We ran LC-ωPBE on CdCl2-type cobalt chloride (r2SCAN+U+rVV10 relaxed structure) and found that its calculated band gap is 9.53 eV. Measurements on CoCl2 (R-3m) find an optical gap of 3.35 eV (single crystal, charge-transfer absorption edge).